DFT results

Crystal; Space group; Method; Result; lab value
Ir3Ge7; Im-3m, cubic; r2SCAN; "αV/3 at 300 K 9.4 ppm/°C; linear thermal expansivity α averaged over the range 300–1000 K 10.0 ppm/°C; fully quasi-harmonic thermal expansion coefficient at 300 K 9.9 ppm/°C; electronic contribution to the thermal expansion coefficient 0.2 ppm/°C; Gruneisen constant at 300 K 1.89; isochoric temperature derivative of pressure at 300 K 4.5 MPa/K"; -
B2 IrAl; Pm-3m; r2SCAN; "αV/3 at 300 K 7.6 ppm/°C; linear thermal expansivity α averaged over the range 300–1000 K 8.3 ppm/°C; fully quasi-harmonic thermal expansion coefficient at 300 K 7.9 ppm/°C; electronic contribution to the thermal expansion coefficient 0.1 ppm/°C; Gruneisen constant at 300 K 2.04; isochoric temperature derivative of pressure at 300 K 5.6 MPa/K"; -
In3GaSb4; P-43m; r2SCAN+rVV10; "αV/3 at 300 K 5.8 ppm/°C; linear thermal expansivity α averaged over the range 300–1000 K 6.1 ppm/°C; fully quasi-harmonic thermal expansion coefficient at 300 K 6.0 ppm/°C; Gruneisen constant at 300 K 0.68; isochoric temperature derivative of pressure at 300 K 0.82 MPa/K; zero-point volume expansion 0.27 % of volume"; -
willemite (Zn2SiO4); -; r2SCAN; "αV/3 at 300 K 0.6 ppm/°C; linear thermal expansivity α averaged over the range 300–1000 K 2.0 ppm/°C; fully quasi-harmonic thermal expansion coefficient at 300 K 0.5 ppm/°C; Gruneisen constant at 300 K 0.10; isochoric temperature derivative of pressure at 300 K 0.22 MPa/K; zero-point volume expansion 0.62 % of volume"; linear thermal expansion coefficient = 2.95 10⁻⁶/K (298 to 773 K), Grüneisen parameter = 0.52 (willemite, high-temperature limit, thermal expansion)
chalcopyrite AgGaTe2; -; r2SCAN+rVV10; "αV/3 at 300 K 7.4 ppm/°C; linear thermal expansivity α averaged over the range 300–1000 K 7.7 ppm/°C; fully quasi-harmonic thermal expansion coefficient at 300 K 7.8 ppm/°C; Gruneisen constant at 300 K 0.81; isochoric temperature derivative of pressure at 300 K 1.1 MPa/K; zero-point volume expansion 0.32 % of volume"; linear thermal expansion coefficient = 4.2 10⁻⁶/K
rhombohedral Ca3SiO5; R3m; r2SCAN; "αV/3 at 300 K 8.9 ppm/°C; linear thermal expansivity α averaged over the range 300–1000 K 10.3 ppm/°C; fully quasi-harmonic thermal expansion coefficient at 300 K 9.3 ppm/°C; Gruneisen constant at 300 K 1.23; isochoric temperature derivative of pressure at 300 K 2.8 MPa/K; zero-point volume expansion 0.80 % of volume"; -
InGaSb2; I-42d; r2SCAN+rVV10; "αV/3 at 300 K 6.2 ppm/°C; linear thermal expansivity α averaged over the range 300–1000 K 6.6 ppm/°C; fully quasi-harmonic thermal expansion coefficient at 300 K 6.4 ppm/°C; Gruneisen constant at 300 K 0.73; isochoric temperature derivative of pressure at 300 K 0.93 MPa/K; zero-point volume expansion 0.29 % of volume"; -
La3Se4; I-43d; r2SCAN+rVV10; "αV/3 at 300 K 15.3 ppm/°C; linear thermal expansivity α averaged over the range 300–1000 K 15.8 ppm/°C; fully quasi-harmonic thermal expansion coefficient at 300 K 16.8 ppm/°C; electronic contribution to the thermal expansion coefficient 0.2 ppm/°C; Gruneisen constant at 300 K 2.06; isochoric temperature derivative of pressure at 300 K 3.2 MPa/K"; -
nevskite (BiSe); -; r2SCAN+rVV10; "αV/3 at 300 K 15.3 ppm/°C; fully quasi-harmonic thermal expansion coefficient at 300 K 18.6 ppm/°C; Gruneisen constant at 300 K 1.06; isochoric temperature derivative of pressure at 300 K 1.4 MPa/K; zero-point volume expansion 0.26 % of volume; volume V at T = 300 K 30.48 Å^3/atom"; BiSe (Fm-3m): volume = 26.87 Å³/atom (diffraction)
L12 Ni3Si; -; r2SCAN; "αV/3 at 300 K 11.1 ppm/°C; linear thermal expansivity α averaged over the range 300–1000 K 12.1 ppm/°C; fully quasi-harmonic thermal expansion coefficient at 300 K 11.8 ppm/°C; electronic contribution to the thermal expansion coefficient 0.1 ppm/°C; Gruneisen constant at 300 K 2.17; isochoric temperature derivative of pressure at 300 K 7.8 MPa/K"; linear thermal expansion coefficient = 9 10⁻⁶/K (293 to 643 K)
YPt2B; P6222; r2SCAN; "αV/3 at 300 K 7.5 ppm/°C; linear thermal expansivity α averaged over the range 300–1000 K 8.2 ppm/°C; fully quasi-harmonic thermal expansion coefficient at 300 K 7.9 ppm/°C; Gruneisen constant at 300 K 1.69; isochoric temperature derivative of pressure at 300 K 3.8 MPa/K; zero-point volume expansion 0.39 % of volume"; -
CrB-type YSi; -; r2SCAN; "αV/3 at 300 K 9.5 ppm/°C; linear thermal expansivity α averaged over the range 300–1000 K 10.2 ppm/°C; fully quasi-harmonic thermal expansion coefficient at 300 K 9.9 ppm/°C; Gruneisen constant at 300 K 1.48; isochoric temperature derivative of pressure at 300 K 2.6 MPa/K; zero-point volume expansion 0.48 % of volume"; -
Ba2NiWO6; Fm-3m; r2SCAN+U; "αV/3 at 300 K 10.3 ppm/°C; linear thermal expansivity α averaged over the range 300–1000 K 11.5 ppm/°C; fully quasi-harmonic thermal expansion coefficient at 300 K 11.0 ppm/°C; Gruneisen constant at 300 K 1.74; isochoric temperature derivative of pressure at 300 K 4.4 MPa/K; zero-point volume expansion 0.68 % of volume"; -
C15 LaIr2; -; r2SCAN; "αV/3 at 300 K 8.6 ppm/°C; linear thermal expansivity α averaged over the range 300–1000 K 8.8 ppm/°C; fully quasi-harmonic thermal expansion coefficient at 300 K 9.1 ppm/°C; electronic contribution to the thermal expansion coefficient 0.1 ppm/°C; Gruneisen constant at 300 K 2.20; isochoric temperature derivative of pressure at 300 K 4.7 MPa/K"; -
In3GaO6; Ia-3; r2SCAN; "αV/3 at 300 K 7.5 ppm/°C; linear thermal expansivity α averaged over the range 300–1000 K 8.8 ppm/°C; fully quasi-harmonic thermal expansion coefficient at 300 K 7.7 ppm/°C; Gruneisen constant at 300 K 1.45; isochoric temperature derivative of pressure at 300 K 3.9 MPa/K; zero-point volume expansion 0.71 % of volume"; -
α-AlF3; R-3c, rhombohedral; r2SCAN; "αV/3 at 300 K 18.8 ppm/°C; fully quasi-harmonic thermal expansion coefficient at 300 K 19.9 ppm/°C; Gruneisen constant at 300 K 0.72; isochoric temperature derivative of pressure at 300 K 2.0 MPa/K; zero-point volume expansion 1.49 % of volume; volume V at T = 300 K 11.01 Å^3/atom"; volume = 10.92 Å³/atom (diffraction)